As measured, unstrained Cs2O (R-3m) has a = 4.256, c = 18.99 Å (X-ray powder diffraction). As measured, unstrained Cs2O (anti-CdCl2 type, R-3m) has a density of 4.71 g/cm³ (powder, calculated from measured lattice constants, X-ray density). We ran DFT (PBE) on Cs2O [R-3m] (-1% equibiaxial strain in (0001)) and found that its lattice constant a is 4.221 Å, its lattice constant c is 22.57 Å, its density is 4.031 g/cm³, its mean distance to the nearest neighbour is 2.881 Å, its shortest distance from O to its first shell of neighbours is 2.881 Å and its longest distance from O to its first shell of neighbours is 2.881 Å.
When NbWO4 [Cmmm] (-0.8% equibiaxial strain in (001)) is calculated with AM05, the volume is 11 Å³ per atom.
When TaZrS4 [P-6m2] is calculated with PBE+D3(BJ), the formation energy is -1.3 eV per atom.
When Ta4AlTe4Se4 [F-43m] is calculated with DFT (r2SCAN) (remark: doubtful: the average over energy may be far from the value at the Fermi level itself, and can even change the other way), the density of states within about 0.4 eV of the Fermi level is 0.589 states/eV per atom.
We ran PET-OMAD-S+D3(BJ) (machine-learned potential) on PbZn4Se5 [R3m] and found that its formation energy is -0.5 eV per atom.
When TiHf2NbO8 [Cmm2] is calculated with DFT (PBE), the calculated band gap is 0.0 eV.
We ran GFN1-xTB (tight binding) on fluorite-type CoSi2 [Fm-3m] (-4.5% biaxial strain in (001), no Poisson relaxation) (remark: without LO-TO splitting) and found that its highest zone-center phonon is 437 cm⁻¹.
We ran DFT (PBEsol) on TaNb2MoCo8 [P3m1] (remark: doubtful) and found that its formation energy is -0.2 eV per atom.
We ran DFT (LDA) on CuBiS2 [R3m] and found that its density of states within about 0.2 eV of the Fermi level is 0.479 states/eV per atom and its mean Fermi velocity is 5.023 10⁵ m/s.
We ran PET-OMat-S (machine-learned potential) on ordered In0.5Ga1.5O3 [Cm] (-0.5% equibiaxial strain in (010)) and found that its volume is 12 Å³ per atom.
We ran DFT (PBE) on Fe3CoB4 [Pm] (-2.25% biaxial strain in (001), no Poisson relaxation) (remark: doubtful) and found that its energy relative to the unstrained cell is 18.21 meV/atom.
When ZrVTi2Si4 [Pmmm] is calculated with DFT (PBEsol), the formation energy is -0.5 eV per atom.
When YLu3Fe4O12 [Pm] is calculated with PBE+U, the formation energy is -2.9 eV per atom.
We ran DFT (PBEsol) on antiperovskite Sc3BIn [Pm-3m] and found that its density of states within about 0.2 eV of the Fermi level is 0.965 states/eV per atom.
When Fe6Zn2CSe [P4/mmm] is calculated with MACE-MPA-0 (machine-learned potential), the formation energy is 0.5 eV per atom.
We ran DFT (PBEsol) on AgInBi2 [P-6m2] (on the lattice of AgInSn2) (remark: doubtful) and found that its density of states within about 0.2 eV of the Fermi level is 0.488 states/eV per atom.